Simulation summary

crystal	symmetry	system	functional	remark	result	observed
Cu2La2SSe3	P2_1, No. 4	elements: metals	r2SCAN meta-GGA	another defect is cheaper	energy cost of the most favourable interchange of two atoms of different species 2.76 eV	-
zirconium zinc antimonide Zr5ZnSb2	I4/mcm, No. 140	-	r2SCAN+rVV10	-	ρ_calc 7.50 g/cm^3; energy above the convex hull of competing phases -3 meV per atom; cohesive energy 5.34 eV per atom; electronic DOS g(EF) 0.60 per eV per atom	-
Bi2Te2S	P-3c1	-	HSE06 hybrid DFT	-	theoretical direct band gap 0.96 eV	Bi2Te2S (R-3m): band gap = 0.22 eV (polycrystal, from the Seebeck coefficient against temperature)
B6Ba17HgO18Sb6	P31m, No. 157	(10-12) surface	r2SCAN meta-GGA	may be polar	specific surface energy 0.7 J/m^2	-
Co-Ni-Pt compound Co3NiPt5	C2, No. 5	(13-1) surface	r2SCAN meta-GGA	-	specific surface energy 1.7 J/m^2	-
Nb7VO20	Immm	-	DFT (PBEsol)	-	V/N 14 A^3/atom	-
hafnium niobium oxide Hf3NbO	Pm-3m, No. 221	-	r2SCAN meta-GGA	-	modulus of rigidity 82 GPa; Young's modulus 210 GPa	-
Pa3Si	Pm-3m	-	DFT (PBEsol)	-	V/N 21 A^3/atom	-
lead protactinium oxide PbPa2O6	Immm, No. 71	(010) surface	r2SCAN meta-GGA	-	specific surface energy 0.6 J/m^2	-
Mn6O30Si11V	P1, No. 1	-	r2SCAN+U	the magnetic order is undecided	magnetic moment per atom 0.2 μB/atom	-
nickel zinc germanide Ni2Zn3Ge	Fd-3m, No. 227	(100) surface	the study of adsorption in HSE06+D4 (starting from r2SCAN+rVV10's structures)	-	adsorption energy ΔE_O calculated with HSE06+D4 0.13 eV	-
B2InO6Sc	R-3, No. 148	-	r2SCAN meta-GGA	-	ρ_calc 4.50 g/cm^3; energy above the convex hull of competing phases -3 meV per atom; cohesive energy 6.34 eV per atom	-
gallium selenide Ga2Se3	P6_1, No. 169	-	r2SCAN meta-GGA	-	heat of formation -0.7 eV per atom	Ga2Se3 (phase not stated): formation enthalpy = -406 kJ/mol
V-Ni-Pt compound VNiPt2	I4/mmm, No. 139	-	r2SCAN meta-GGA	-	modulus of rigidity 125 GPa; Young's modulus 320 GPa	-
Hf4Ir2Pd2Sn2SbAs	R3m	-	r2SCAN meta-GGA	-	ρ_calc 11.79 g/cm^3; energy above the convex hull of competing phases 31 meV per atom; cohesive energy 5.87 eV per atom	-
cobalt manganese oxide Co4Mn9O26	C2/c, No. 15	-	r2SCAN+U+rVV10	-	V/N 11 A^3/atom	-
Gd3GaO6	Cmc21	-	r2SCAN meta-GGA	the magnetic order is undecided	highest magnetic moment on any atom 6.86 μ_B; net magnetization 0.00 T; energetic preference for ferromagnetism over the lowest-lying alternative ordering -3 meV per magnetic atom	-
Al7EuInMn3Te16	P1, No. 1	-	HSE06 hybrid DFT	the magnetic order is undecided	highest magnetic moment on any atom 6.95 μ_B; net magnetization 0.15 T; energetic preference for ferromagnetism over the lowest-lying alternative ordering -2 meV per magnetic atom	-
barium aluminum tantalum oxide Ba2AlTaO6	Fm-3m, No. 225	-	DD-r2SCANH with spin-orbit coupling	-	DD-r2SCANH minimum direct gap minus fundamental gap 0.00 eV	-
Co3IrP2Si2	P2_1, No. 4	(011) surface, no spin	r2SCAN meta-GGA	-	specific surface energy 2.0 J/m^2	-
In2GaAlTe4	I-42m	-	r2SCAN+rVV10	-	V/N 30 A^3/atom	-
calcium iridium nitride Ca3IrN	Pnma, No. 62	-	r2SCAN meta-GGA	-	modulus of rigidity 36 GPa; Young's modulus 92 GPa	-
sodium lutetium bismuth telluride Na2LuBiTe4	P2/m, No. 10	-	r2SCAN+rVV10	-	heat of formation -1.1 eV per atom	-
Cd3Se2Te	P3m1, No. 156	-	r2SCAN+rVV10	-	V/N 30 A^3/atom	-
Ta-Tc compound Ta4Tc	I4/m, No. 87	-	r2SCAN meta-GGA	-	heat of formation -0.3 eV per atom	-
lanthanum ruthenium germanide La2Ru3Ge3	P4/nmm, No. 129	-	r2SCAN meta-GGA	-	V/N 20 A^3/atom	-
potassium silver vanadium sulfide KAg2VS4	I-42m, No. 121	-	r2SCAN meta-GGA	-	bulk modulus B0 39 GPa	-
hafnium titanium nitride HfTiN2	R-3m, No. 166	(10-14) surface	r2SCAN meta-GGA	-	work function Φ 2.4 eV	-
silver scandium zirconium telluride AgScZr2Te6	P-31m, No. 162	-	r2SCAN meta-GGA	-	heat of formation -1.0 eV per atom	-
lanthanum hafnium nitride LaHfN2	R-3m, No. 166	oxygen dissolved at low concentration	r2SCAN meta-GGA	-	solution energy of O on the N site -6.29 eV; solution energy of O on the N site at saturation 0.23 eV; ΔV per O-for-N substitution -2.8 Å3	-
GeHf2O8Si	I-4, No. 82	Ag_i center	the study of a defect (r2SCAN, against HSE06's band edges)	-	mid-gap defect formation energy in the most favourable chemical-potential limit 7.14 eV; E_f(Ag_i) at EF = E_VBM + Eg/2 with μ_Ag at its elemental value 7.14 eV	-
HgBe2Te3	Cc	-	HSE06 with spin-orbit coupling	-	theoretical band-gap energy 1.8 eV	-